According to PBE+D3, cubic NiSc (space group Pm-3m, cubic) has a volume of 15.2 Å³/atom. In experiments on it, the volume is 15.94 Å³/atom (diffraction).
According to PBE0, NaCl-type cesium fluoride has a volume of 27.9 Å³/atom. In the lab, CsF (Fm-3m) shows a volume of 27.11 Å³/atom (diffraction).